## YScAl2N4 in C2/m, No. 12, +4.5% (001) biaxial strain
HSE06 hybrid DFT results
calculated smallest direct gap: 2.534 eV

## wurtzite ZnS in P6_3mc, No. 186, +0.75% [1-100] uniaxial strain
SCAN0 results
calculated smallest direct gap: 4.406 eV
measured: unstrained ZnS (2H, P63mc): band gap = 3.91 eV (2 K, gap at Gamma)

## MgCdGe2As4 in I-4, No. 82, +2% [100] uniaxial strain
HSE06 hybrid DFT results
calculated smallest direct gap: 0.951 eV
energy relative to the unstrained cell: 1.896 meV/atom
uniaxial stress, positive in tension: 1.239 GPa

## ringwoodite (Mg2SiO4), -3.6% (001) biaxial strain
optPBE-vdW results
calculated smallest direct gap: 5.352 eV
measured: unstrained Mg2SiO4 (forsterite, Pnma): band gap = 7.8 eV

## Si2C3 in I-4m2, at 5 GPa
SCAN results
calculated smallest direct gap: 1.945 eV

## Ba2Cu3AgO4 in C2/m, No. 12
HSE06 hybrid DFT results
calculated smallest direct gap: 2.855 eV

## Ti2SnSSe5 in P3m1, No. 156, in the unit cell of Hf2SnSSe5
GAM results
remark: doubtful: the gap is so narrow that the bands may be crossed or inverted
calculated smallest direct gap: 0.112 eV

## SrAg2Te2 in P-3m1, No. 164
HSE06 hybrid DFT results
calculated smallest direct gap: 1.726 eV
hole mass (harmonic mean over directions): 0.260 m_e

## Rb2LiAlF6 in Fm-3m
M08-HX results
calculated smallest direct gap: 12.80 eV

## Pb3Zn2Te5 in I-4m2, No. 119
BLYP results
calculated smallest direct gap: 0.823 eV

## Rb2PdH6 in Fm-3m, No. 225, +1.6% [110] uniaxial strain
M05-2X results
calculated smallest direct gap: 6.692 eV

## Na2ZnSiTe4 in I-4, No. 82
AM05 results
calculated smallest direct gap: 1.764 eV

## InAlP2 in P-4m2, at 1 GPa
MS0 results
calculated smallest direct gap: 1.955 eV
measured: In0.5Al0.5P (zincblende random alloy, F-43m): smallest direct gap = 2.6 eV (film, low-temperature optical absorption)

## ordered Cd0.25Hg0.75O in Pm, No. 6
HSE06+D3(BJ) results
calculated smallest direct gap: 2.237 eV

## Sr2ZnO2Br2 in C2/m, No. 12, -0.5% (100) biaxial strain
B3LYP+SOC results
calculated smallest direct gap: 5.482 eV

## GaVO4 in P2/c, No. 13, in the unit cell of InVO4
TPSSh results
calculated smallest direct gap: 2.473 eV

## SiSSe in Cmmm, No. 65
DD-RSH-CAM results
calculated smallest direct gap: 3.685 eV

## K2ThSnS4 in P2/m, No. 10, in the unit cell of Rb2ThSnS4
HSE06 hybrid DFT results
calculated smallest direct gap: 2.369 eV

## AgInSiTe4 in I-4, No. 82
DFT (PBEsol) results
calculated smallest direct gap: 0.932 eV

## CsAuO2 in C2/m
HLE17 results
calculated smallest direct gap: 1.555 eV

## Be2PN3 in Cmc2_1, No. 36, +1.5% strain along [001], no Poisson relaxation
HSE06 hybrid DFT results
calculated smallest direct gap: 6.496 eV

## ordered Ga0.25Al0.75N in P3m1, No. 156
HSE06 hybrid DFT results
calculated smallest direct gap: 4.725 eV
measured: Ga0.25Al0.75N (alloy, wurtzite, P63mc): band gap = 5.25 eV (film, 300 K, deep-UV photoluminescence)

## Au2HgSiSSe3 in Cm
r2SCAN meta-GGA results
calculated smallest direct gap: 0.846 eV

## Al3As2Sb in P6_3mc, No. 186
HSE06 hybrid DFT results
calculated smallest direct gap: 1.415 eV